Simulation summary

Calculations on Fe5ZnO8 [F-43m] (+2.4% uniaxial strain along [110], other dimensions held) with PBE yield a net magnetic moment of 1.00 μB/atom. In the lab, unstrained Zn0.5Fe2.5O4 (alloy, spinel, Fd-3m) shows a saturation moment per atom of 0.829 μB.
Calculations on Co2NiCu [I4/mmm] with WC yield a net magnetic moment of 0.98 μB/atom.
With r²SCAN, we obtain for Li₃Mn₄FeO₈ [P1̄] a net magnetic moment of 0.22 μB/atom.
With r²SCAN, we obtain for Bi₂Ti₂V₂O₁₁ [P1] a net magnetic moment of 0.12 μB/atom.
Calculations on MoMnB₄ [Pmmm] with PBEsol yield a net magnetic moment of 0.00 μB/atom.
Calculations on La₂MnTiS₆ [Fm3̄m] with r²SCAN yield a net magnetic moment of 0.47 μB/atom.
With AM05, we obtain for Nb₂TiVSe₈ [C2/m] (+1.5% biaxial strain in the (001) plane) a net magnetic moment of 0.17 μB/atom.
With PBE, we obtain for WMoCo₆ [P6̄m2] (+1.5% uniaxial strain along [11-20]) a net magnetic moment of 0.23 μB/atom.
With PBEsol, we obtain for Nb2TiHfO8 [Pmmm] a net magnetic moment of 0.03 μB/atom.
Calculations on TiTa₂NbCo₈ [R3m] (+1.6% uniaxial strain along [0001]) with PBEsol yield a net magnetic moment of 0.15 μB/atom.
With RPBE, we obtain for ilmenite CoMnO₃ (remark: not the ground state) a net magnetic moment of 1.17 μB/atom. In experiments on it, the saturation moment per atom is 0.14 μB (ilmenite, approximate, per formula unit).
Calculations on CoCuAl₂ [P4/mmm] with PBEsol yield a net magnetic moment of 0.07 μB/atom.
Calculations on RuIrCo₂ [P4/mmm] with PBE yield a net magnetic moment of 0.43 μB/atom.
Calculations on FeAlF₅ [Immm] with vdW-DF2 yield a net magnetic moment of 0.57 μB/atom.
Calculations on La₄Mn₃FeSi₄ [Pmm2] (+3% biaxial strain in the (001) plane) with PBEsol yield a net magnetic moment of 0.39 μB/atom.
Calculations on Zr10NiSnSb4 [I422] with PBE yield a net magnetic moment of 0.00 μB/atom.
Calculations on CoRu [Pm3̄m] (on the lattice of CoFe) with TPSS yield a net magnetic moment of 0.74 μB/atom.
Calculations on CrMnTe₂ [Imm2] with LDA yield a net magnetic moment of 1.87 μB/atom.
Calculations on Sr₃CoNb₂O₉ [C2] with PBE+U yield a net magnetic moment of 0.20 μB/atom.
Calculations on WV₂MoO₁₀ [P4̄] (-1% uniaxial strain along [100]) with r²SCAN yield a net magnetic moment of 0.14 μB/atom.
Calculations on V₈RuSn₄Si₂ [I4̄2m] with PBE yield a net magnetic moment of 0.00 μB/atom.
Calculations on LaMnSi₂ [Cmcm] (-1% biaxial strain in the (100) plane) with PBEsol yield a net magnetic moment of 0.45 μB/atom. As measured, LaMnSi2 (Cmcm) has a net moment of 0.45 μB/atom (extrapolated to infinite field, at 4.2 K, by magnetic measurements, on a polycrystal).
With RPBE, we obtain for fcc Co (spins ferromagnetic) a net magnetic moment of 1.70 μB/atom. As measured, Co (close-packed cubic, Fm-3m) has a saturation moment per atom of 1.7 μB.
Calculations on tetragonal rutile VO₂ (started as P21/c) with MS2 yield a net magnetic moment of 0.33 μB/atom.